Simulation summary

LDA run on cadmium selenide, atomically thin sheet finished: energy of formation = -0.31 eV/atom
PBE+U run on Gd3 Ge1 Li1 S7 (space group P6_3) finished: energy of formation = -1.85 eV/atom
WC run on Ca1 O6 Pb1 Zr2 (space group P4/mmm) (remark: doubtful: it includes the strain energy of another functional's geometry) finished: energy of formation = -2.96 eV/atom
optB88-vdW run on Ag1 Fe6 Pt1 (space group P4/mmm) (remark: doubtful: it includes the strain energy of another functional's geometry) finished: energy of formation = 0.16 eV/atom
rev-vdW-DF2 run on In8TeSSe6 (space group P3m1) (remark: doubtful: it includes the strain energy of another functional's geometry) finished: energy of formation = -0.48 eV/atom
LDA run on Al1 Ir1 (space group R-3m) finished: energy of formation = -0.62 eV/atom; vs experiment: Al1 Ir1 (Pm-3m): formation enthalpy = -185 kJ/mol (give or take 0.018, by direct synthesis calorimetry)
PBE run on Bi2 Ni2 Pr1 (space group P4/nmm) finished: energy of formation = -0.34 eV/atom
PET-MAD-S 1.6 (machine-learned potential) run on As3 In1 Y2 (space group P-6m2) finished: energy of formation = -1.07 eV/atom